Simulation summary

crystal; symmetry; case; theory; result; measured
beta-MoGe2; -; -2.4% uniaxial strain along [100]; DFT-r2SCAN; atomic volume 14.8 Å³ per atom; unstrained MoGe2 (Pnma): volume = 15.65 Å³/atom (diffraction)
HgZn3S3Te; P3m1; -; BEEF-vdW; atomic volume 24.6 Å³ per atom; -
LaPt2Au; P4/mmm, #123; -; DFT-PBEsol; lowest zone-center optical phonon frequency (negative if imaginary) 80.90 cm^-1; -
Sc2Te; I4/mmm, #139; -; DFT (LDA); E_f -0.90 eV per atom; -
BeZn2CdTe4; P-42m, #111; -; DFT-PBEsol; "elastic stiffness c13 39.41 GPa; elastic stiffness c33 69.09 GPa; elastic stiffness c44 30.08 GPa; VRH Poisson's ratio 0.300; speed of sound (longitudinal, polycrystalline) 3.762 km/s; transverse elastic wave velocity in the polycrystal 2.011 km/s"; -
CdZn4O5; R3m, #160; +3% biaxial strain in the (0001) plane; MACE-MPA-0 (machine-learned potential); "strain energy 13.51 meV atom⁻¹; average in-plane stress (tensile positive) 5.315 GPa"; -
TiVGe2Si2; F222, #22; -; DFT-PBEsol; resistivity ρ at 300 K 16.4 μΩ·cm; -
RuPdAs; F-43m; -; optB86b-vdW; lowest zone-center optical phonon frequency (negative if imaginary) 205.6 cm^-1; -
Al4PAs2Sb; R3m, #160; -; DFT-r2SCAN; lowest zone-center optical phonon frequency (negative if imaginary) 52.64 cm^-1; -
B4P2AsSb; Pmm2, #25; at 15 GPa; DFT-r2SCAN; atomic volume 12.5 Å³ per atom; -
cubic BaSi2; -; -2.4% biaxial strain in the (001) plane; DFT-HSE06; atomic volume 24.5 Å³ per atom; unstrained BaSi2 (P-3m1): volume = 25.20 Å³/atom (diffraction)
γ-N; -; -; HSE06+D3; lowest zone-center optical phonon frequency (negative if imaginary) 30.13 cm^-1; -